Calculated properties

formula; symmetry; experiment; method; cell volume per atom [Å³/atom]
Zr₃Fe₂Au; P4/mmm, no. 123; -; MACE-MPA-0 (machine-learned potential); 17
B-Ta2O5; C2/c; Ta2O5 (Pmmm): volume = 12.73 Å³/atom (diffraction); DFT (r2SCAN); 12
K₅LiSbAs; R3m, no. 160; -; DFT-PBEsol; 34
Ta6PdPt; Pm-3; -; hybrid DFT (HSE06); 17
Sr₂GeS₄; Fddd, no. 70; -; hybrid DFT (HSE06); 28
TaV₂Ir₃Rh₃Co₃; P1̄, no. 2; -; BEEF-vdW; 13
In2Al2SSe3; Pm; -; r2SCAN+D3(BJ); 26
SrNbNO₂; I4cm, no. 108; -; DFT-PBEsol; 13
Y₂S₂Te; Immm, no. 71; -; DFT (r2SCAN); 30
Mn₃ReAu₄Ga₈; Fmm2, no. 42; -; MACE-MPA-0 (machine-learned potential); 16
pyrite-type GeN₂; -; -; DFT (r2SCAN); 9
SrFeN₂; Cmce, no. 64; -; PET-OMat-S (machine-learned potential); 14